Simulation summary

cubic LaTaTcO6 (F-43m, No. 216) / r²SCAN / energy of formation: -2.8 eV/atom
cubic MnAl4 (Im-3m, No. 229) / r²SCAN / energy of formation: 0.0 eV/atom; vs experimental value: MnAl4 (P63/mmc): formation enthalpy = -108.4 kJ/mol